Calculated properties

compound & space group & system & method & result & experiment \\
\hline
ordered BaZr$_{0.5}$Ti$_{0.5}$O$_{3}$ & P4/mmm, No. 123 & - & DFT-PBE & ρ$_{calc}$ 5.960 g/cm^3; average nearest-neighbour interatomic distance 2.200 Å; a-axis length 4.153 Å; cell length c 8.235 Å; mean Ba-site bond distance (CN = 12) 2.929 Å & - \\
Li1 Pt1 Si1 & F$\bar{4}$3m, No. 216 & +3% equibiaxial strain in (001) & DFT-PBEsol & ρ$_{calc}$ 8.218 g/cm^3; average nearest-neighbour interatomic distance 2.474 Å; minimum first-shell coordination distance d$_{min}$ of Si 2.474 Å; maximum first-shell Si–neighbour separation r$_{max}$ 2.474 Å; ε$_{zz}$ (z normal to the (001) plane) -3.848 % & - \\
HfTiV2S8 & Cmm2 & - & DFT-PBE & ρ$_{calc}$ 4.124 g/cm^3; average nearest-neighbour interatomic distance 2.344 Å; a-axis length 8.275 Å; cell length b 8.289 Å; cell length c 6.865 Å; mean S-site bond distance (CN = 3) 2.419 Å & - \\
Y3InN4 & R-3m & - & DFT (r2SCAN) & ρ$_{calc}$ 6.425 g/cm^3; average nearest-neighbour interatomic distance 2.411 Å; a-axis length 3.443 Å; cell length c 33.05 Å; mean In-site bond distance (CN = 6) 2.389 Å & - \\
rocksalt cesium fluoride & - & +1.5% equibiaxial strain in (001) & DFT-PBEsol & ρ$_{calc}$ 4.667 g/cm^3; average nearest-neighbour interatomic distance 2.954 Å; minimum first-shell coordination distance d$_{min}$ of F 2.954 Å; maximum first-shell F–neighbour separation r$_{max}$ 3.024 Å; ε$_{zz}$ (z normal to the (001) plane) -0.821 % & unstrained CsF (Fm-3m): density 4.64 g/cm³ (single crystal) \\
La2Ag4LiMg & P4/mmm & - & DFT (r2SCAN) & ρ$_{calc}$ 6.511 g/cm^3; average nearest-neighbour interatomic distance 3.129 Å; a-axis length 5.112 Å; cell length c 7.226 Å; mean Li-site bond distance (CN = 8) 3.133 Å & - \\
ordered Hf$_{0.25}$Zr$_{0.75}$O$_{2}$ & Amm2, No. 38 & - & DFT-PBEsol & ρ$_{calc}$ 7.285 g/cm^3; average nearest-neighbour interatomic distance 2.071 Å; a-axis length 3.579 Å; cell length b 7.155 Å; cell length c 10.33 Å; mean Hf-site bond distance (CN = 8) 2.204 Å & - \\
ordered PbS$_{0.5}$Se$_{0.5}$ & P4/nmm, No. 129 & - & rev-vdW-DF2 & ρ$_{calc}$ 7.808 g/cm^3; average nearest-neighbour interatomic distance 2.989 Å; a-axis length 4.287 Å; cell length c 12.16 Å; mean Pb-site bond distance (CN = 3) 3.014 Å & - \\
Ni5 Ti3 & Im$\bar{3}$m, No. 229 & - & DFT-PBEsol & ρ$_{calc}$ 7.421 g/cm^3; average nearest-neighbour interatomic distance 2.514 Å; a-axis length 5.805 Å; mean Ni-site bond distance (CN = 8) 2.514 Å & - \\
Al3 As4 B1 & P$\bar{4}$3m, No. 215 & - & DFT-PBE & ρ$_{calc}$ 3.877 g/cm^3; average nearest-neighbour interatomic distance 2.285 Å; a-axis length 5.514 Å; first-shell ⟨d⟩ at the As site 2.176 Å & - \\
cubic cesium germanium iodide & - & - & DFT (r2SCAN) & ρ$_{calc}$ 4.596 g/cm^3; average nearest-neighbour interatomic distance 3.227 Å; a-axis length 5.961 Å; mean Ge-site bond distance (CN = 6) 2.981 Å & a = 6.05 Å (cubic perovskite, 573 K) \\
Na1 Sb1 Se2 & R$\bar{3}$m, No. 166 & - & DFT-PBEsol & ρ$_{calc}$ 4.959 g/cm^3; average nearest-neighbour interatomic distance 2.906 Å; a-axis length 4.088 Å; cell length c 21.01 Å; mean Sb-site bond distance (CN = 6) 2.871 Å & Na1 Sb1 Se2 (β, NaCl type, high-temperature modification, Fm-3m): density 4.68 g/cm³ (directly measured, not X-ray density) \\
Cd1 Hf1 O7 Si2 & C2, No. 5 & - & DFT-PBE & ρ$_{calc}$ 5.515 g/cm^3; average nearest-neighbour interatomic distance 1.733 Å; a-axis length 6.870 Å; cell length b 8.651 Å; cell length c 4.769 Å; conventional-cell β 102.8 degrees & - \\
Cs1 F6 Hf1 Rb1 & P3m1, No. 156 & - & DFT-PBEsol & ρ$_{calc}$ 5.138 g/cm^3; average nearest-neighbour interatomic distance 2.219 Å; a-axis length 6.231 Å; cell length c 4.911 Å; mean Hf-site bond distance (CN = 6) 2.001 Å & - \\
Al2 Ge2 Sr1 & P$\bar{3}$m1, No. 164 & - & DFT-PBEsol & ρ$_{calc}$ 4.170 g/cm^3; average nearest-neighbour interatomic distance 2.679 Å; a-axis length 4.225 Å; cell length c 7.390 Å; mean Sr-site bond distance (CN = 6) 3.149 Å & a = 4.225, c = 7.448 Å (trigonal CaAl2Si2-type, 300 K, powder X-ray diffraction) \\
ZnAl2O4 spinel & Fd-3m & - & DFT-PBEsol & ρ$_{calc}$ 4.587 g/cm^3; average nearest-neighbour interatomic distance 1.922 Å; a-axis length 8.098 Å; mean Al-site bond distance (CN = 6) 1.917 Å & density 4.62 g/cm³ (gahnite, 298 K, specific gravity), a = 8.082 Å (powder X-ray diffraction) \\
C3 Hf2 P1 Zr2 & R$\bar{3}$m, No. 166 & - & DFT-PBEsol & ρ$_{calc}$ 9.159 g/cm^3; average nearest-neighbour interatomic distance 2.332 Å; a-axis length 3.355 Å; cell length c 33.84 Å; mean P-site bond distance (CN = 6) 2.607 Å & - \\
Cr3 Si4 Ti1 & R3, No. 146 & - & DFT-PBEsol & ρ$_{calc}$ 5.243 g/cm^3; average nearest-neighbour interatomic distance 2.338 Å; a-axis length 6.513 Å; cell length c 8.178 Å; mean Ti-site bond distance (CN = 13) 2.663 Å & - \\
rock-salt SnTe & Fm-3m & -3% biaxial strain in the (001) plane & DFT-PBEsol & ρ$_{calc}$ 6.997 g/cm^3; average nearest-neighbour interatomic distance 3.049 Å; minimum first-shell coordination distance d$_{min}$ of Te 3.049 Å; maximum first-shell Te–neighbour separation r$_{max}$ 3.144 Å; ε$_{zz}$ (z normal to the (001) plane) 0.032 % & unstrained SnTe (cubic, Fm-3m): density 6.45 g/cm³ \\
As1 Ga1 In1 N1 & R3m, No. 160 & - & DFT-PBE & ρ$_{calc}$ 5.768 g/cm^3; average nearest-neighbour interatomic distance 2.158 Å; a-axis length 3.813 Å; cell length c 18.76 Å; mean N-site bond distance (CN = 4) 2.210 Å & - \\
Ba2 Nb1 O6 Ti1 & P4/mmm, No. 123 & - & DFT-PBEsol & ρ$_{calc}$ 6.483 g/cm^3; average nearest-neighbour interatomic distance 2.170 Å; a-axis length 4.032 Å; cell length c 8.056 Å; mean Ti-site bond distance (CN = 6) 2.016 Å & - \\
Fe1 Mg2 O6 V1 & P4/mmm, No. 123 & - & DFT-PBEsol & ρ$_{calc}$ 4.117 g/cm^3; average nearest-neighbour interatomic distance 1.965 Å; a-axis length 3.713 Å; cell length c 7.356 Å; mean Mg-site bond distance (CN = 12) 2.626 Å & - \\
La1 O2 S1 V1 & P4/mmm, No. 123 & - & DFT-PBE & ρ$_{calc}$ 5.637 g/cm^3; average nearest-neighbour interatomic distance 2.231 Å; a-axis length 3.987 Å; cell length c 4.704 Å; mean V-site bond distance (CN = 4) 1.994 Å & - \\
Ba1 Mg2 S3 & Cmcm, No. 63 & - & DFT-PBEsol & ρ$_{calc}$ 3.091 g/cm^3; average nearest-neighbour interatomic distance 2.540 Å; a-axis length 9.029 Å; cell length b 11.83 Å; cell length c 5.677 Å; mean Mg-site bond distance (CN = 4) 2.426 Å & - \\
rocksalt zirconium carbide & - & - & DFT-PBE & ρ$_{calc}$ 6.574 g/cm^3; average nearest-neighbour interatomic distance 2.354 Å; a-axis length 4.707 Å; mean Zr-site bond distance (CN = 6) 2.354 Å & density 6.46 g/cm³ (B1, directly measured density), a = 4.694 Å \\
Ge1 Hf1 Mo1 & I4mm, No. 107 & - & DFT-PBEsol & ρ$_{calc}$ 11.39 g/cm^3; average nearest-neighbour interatomic distance 2.749 Å; a-axis length 3.380 Å; cell length c 8.858 Å; mean Hf-site bond distance (CN = 10) 2.861 Å & - \\
tantalum phosphide (TaP) & P$\bar{6}$m2, No. 187 & - & DFT (r2SCAN) & ρ$_{calc}$ 11.13 g/cm^3; average nearest-neighbour interatomic distance 2.533 Å; a-axis length 3.318 Å; cell length c 3.315 Å; mean Ta-site bond distance (CN = 6) 2.533 Å & TaP (tetragonal, I41md): density 11.15 g/cm³ \\
As2 Mg4 Te1 & P4/mmm, No. 123 & - & DFT-PBEsol & ρ$_{calc}$ 3.605 g/cm^3; average nearest-neighbour interatomic distance 2.773 Å; a-axis length 5.582 Å; cell length c 5.539 Å; mean Te-site bond distance (CN = 6) 2.784 Å & - \\
ordered Ge$_{0.5}$Si$_{0.5}$O$_{2}$ & P2$_{1}$/c, No. 14 & - & DFT (r2SCAN) & ρ$_{calc}$ 5.742 g/cm^3; average nearest-neighbour interatomic distance 1.811 Å; a-axis length 4.572 Å; cell length b 4.558 Å; cell length c 4.575 Å; conventional-cell β 92.09 degrees & - \\
3C-silicon carbide & - & - & DFT-PBE & ρ$_{calc}$ 3.171 g/cm^3; average nearest-neighbour interatomic distance 1.896 Å; a-axis length 4.379 Å; mean Si-site bond distance (CN = 4) 1.896 Å & density 3.18 g/cm³ (β, whiskers), a = 4.35 Å (fcc) \\
NbSnO4 & P2/c & - & DFT-PBEsol & ρ$_{calc}$ 6.200 g/cm^3; average nearest-neighbour interatomic distance 1.980 Å; a-axis length 4.968 Å; cell length b 5.723 Å; cell length c 5.196 Å; conventional-cell β 92.17 degrees & - \\
Hf1 Nb1 Ni2 & P4/mmm, No. 123 & - & DFT-PBEsol & ρ$_{calc}$ 10.92 g/cm^3; a-axis length 3.078 Å & - \\